First-principles data

Crystal & Space group & Case & Functional & Result & experimental value \\
\hline
ScFeB4 & Pbam & (121) surface, no spin & r2SCAN & specific surface energy 2.86 J/m^2 & - \\
Cd₈Zn₃RuTe₁₂ & P1, triclinic & - & r2SCAN & bulk modulus B0 43 GPa & - \\
Ga2Si2O7 & C2/c & ion: Li, by: interstitial, directions: 1 & r²SCAN (on a learned potential's structures, which DFT didn't relax again where its forces were small, with any size correction from that potential's own relaxations) & lithium interstitial migration energy along the most favorable pathway 0.851 eV & - \\
ordered ErGa₀.₅Al₁.₅ & R-3m, rhombohedral & (11-26) face & r2SCAN & specific surface energy 1.47 J/m^2 & - \\
ScCo₃Al₂ & P-3m1, trigonal & - & PBEsol & average energy of a set of vacancies 1.28 eV & - \\
Cs₂SiAs₂ & Ibam, orthorhombic & - & r²SCAN+rVV10 & volume per atom 35.0 Å^3/atom & volume = 35.06 Å³/atom (diffraction) \\
Sr₂TmGaSe₅ & Cmc2₁, orthorhombic & - & r²SCAN+rVV10 & volume per atom 26.3 Å^3/atom & - \\
Nb3B2 & P4/mbm & (110) surface & r2SCAN & WF 3.62 eV & Nb3B2 (P4/mbm): work function = 3.3 eV (thermionic emission) \\
As₃Se₄ & C2/m, monoclinic & (001) face & r²SCAN+rVV10 & WF 4.72 eV & - \\
Na₂ZnSiO₄ (sodium zinc orthosilicate) & Pc, monoclinic & - & r2SCAN & net magnetization 0.00 μB/atom & - \\
alarsite (aluminum orthoarsenate) & - & (01-12) face & r²SCAN+rVV10 & electron affinity at the semilocal level 3.57 eV; semilocal ionization energy 8.57 eV & - \\
GaPb₂Sb & I-42d, tetragonal & - & PBEsol & formation energy from the elements 0.20 eV per atom & - \\